First-principles data

Calculations on CoSb3 (Im-3) with hybrid DFT (HSE06) yield an incompressibility of 94 GPa. When it is measured, the bulk modulus is 84 GPa (skutterudite).
With optB88-vdW, we obtain for alpha-Mg an incompressibility of 35 GPa. As measured, Mg (P63/mmc) has a bulk modulus of 35.6 GPa (hcp, 298 K, annealed).
With AFQMC, under hydrostatic pressure, we obtain for B1 AgCl (single point on the r2SCAN geometry) (remark: in a supercell of 8 atoms, carried to the infinite crystal by the RPA) an incompressibility of 54 GPa. Measurements on AgCl (Fm-3m) find a bulk modulus of 44 GPa (adiabatic).
Calculations on galenobismutite (PbBi2S4) with RPBE, Reuss's bound, as under hydrostatic pressure (remark: it relaxed far from the starting structure) yield an incompressibility of 15 GPa. In experiments on it, the bulk modulus is 51 GPa (galenobismutite, single crystal, third-order Birch-Murnaghan fit to 20.9 GPa, X-ray diffraction under pressure).
Calculations on hcp Tl with RPBE yield an incompressibility of 20 GPa. In experiments on it, the bulk modulus is 35.9 GPa (300 K).
Calculations on Ba2YCu3O7 (Pmmm) with r2SCANh, Reuss's bound, as under hydrostatic pressure yield an incompressibility of 119 GPa. In experiments on it, the bulk modulus is 106 GPa (powder, 0 K, ultrasonic pulse-echo).
With vdW-DF3-opt2, Reuss's bound, as under hydrostatic pressure, we obtain for BaFeSi4O10 (P4/ncc) an incompressibility of 81 GPa. When it is measured, the bulk modulus is 62 GPa (gillespite I (tetragonal), single crystal, isothermal, static compression).
With DFT (LDA), we obtain for MnSiO3 clinopyroxene an incompressibility of 88 GPa. In experiments on MnSiO3 (P21/c), the bulk modulus is 102 GPa (clinopyroxene P21/c).